When AuLiI3Br (space group Pc) (start: r²SCAN) is calculated with GW (G0W0 from r2SCAN), the computed band gap is 1.55 eV.
We ran HSE on Ag2NaSI (space group P4/mbm) and found that its computed band gap is 1.31 eV.
Experimentally, SbSeI (Pnma) has a band gap of 1.7 eV. When SbSeI (space group Pnma) is calculated with HSE, the computed band gap is 1.36 eV.
When OsRbO2F2 (space group P4/mmm) is calculated with r2SCAN+rVV10, the computed band gap is 0.00 eV.
When V2N3 (space group Pnma) is calculated with r²SCAN, the computed band gap is 0.00 eV.
When FeCr2S4 (space group P-3m1) is calculated with r²SCAN, the computed band gap is 0.00 eV.
We ran HSE on CrAg3O4F (space group P-43m) and found that its computed band gap is 2.47 eV.
We ran r2SCAN+rVV10 on Ta3Ti2C4F (space group P3m1) and found that its computed band gap is 0.00 eV.
We ran HSE on Pd3As5Br21 (space group P-1) and found that its computed band gap is 2.45 eV.
We ran HSE on scheelite-type ReNaO4 and found that its computed band gap is 5.14 eV.
When Ti2CsSe2 (space group I4/mmm) is calculated with r²SCAN, the computed band gap is 0.00 eV.
When LiLuTi2O6 (space group R3) is calculated with HSE, the computed band gap is 5.34 eV.
We ran HSE on CuCdSi3As5 (space group P1) and found that its computed band gap is 1.30 eV.
Measurements on MoWSe2S2 (alloy, P63/mmc) find an optical gap of 1.74 eV (nanostructure, UV-Vis absorbance). We ran r2SCAN+rVV10 on MoWSe2S2 (space group P-6m2) and found that its computed band gap is 0.91 eV.
We ran r2SCAN+rVV10 on ThCa2I6 (space group C2/m) and found that its computed band gap is 0.00 eV.
We ran r²SCAN on TiSrF5 (space group P2_1/c) and found that its computed band gap is 0.97 eV.
We ran HSE on KH4Cl5 (space group I4_1md) and found that its computed band gap is 6.82 eV.
We ran HSE on PtSc4Te5 (space group C2/m) and found that its computed band gap is 0.00 eV.
We ran r²SCAN on Cu3YO6 (space group C2/m) and found that its computed band gap is 0.87 eV.
In experiments on B (phase not stated), the band gap is 1.6 eV. We ran HSE on alpha-B (space group R-3m) and found that its computed band gap is 2.10 eV.
When LaRbCs2F6 (space group P2_1/c) is calculated with GGA-PBE, the computed band gap is 6.14 eV.
Experimentally, WCaBa2O6 (I4/m) has a band gap of 3.6 eV (powder, diffuse reflectance). When WCaBa2O6 (space group Fm-3m) is calculated with HSE, the computed band gap is 4.32 eV.
When IrSiP (space group Pmn2_1) is calculated with HSE, the computed band gap is 0.48 eV.
As measured, LaTe3 (Cmcm) has a band gap of 0 eV (a metal, no gap). We ran rev-vdW-DF2 on LaTe3 (space group Cmcm) and found that its computed band gap is 0.00 eV.
We ran r2SCAN+U on Fe2CuLi3O6 (space group C2/m) and found that its computed band gap is 0.85 eV.
We ran HSE on GaAgI4 (space group I-4) and found that its computed band gap is 3.46 eV.
When PrFe2Si2 (space group I4/mmm) is calculated with r²SCAN (remark: 4f levels left out), the computed band gap is 0.00 eV.
We ran r²SCAN on PbFCl-type CaBrF and found that its computed band gap is 5.88 eV.
We ran r2SCAN+U on Fe4K13O17 (space group I-4) and found that its computed band gap is 0.70 eV.
Experimentally, NaNbO3 (Pbcm) has a band gap of 3.4 eV (approximate typical value). We ran HSE on NaNbO3 (space group Fd-3m) and found that its computed band gap is 4.12 eV.
When RbGeCl3 (P21/m) is measured, the optical gap is 3.9 eV (powder, UV-visible absorption edge). We ran HSE on RbGeCl3 (space group R3c) and found that its computed band gap is 2.70 eV.
When Zr4Ir6Ge7 (space group Im-3m) is calculated with GGA-PBE, the computed band gap is 0.00 eV.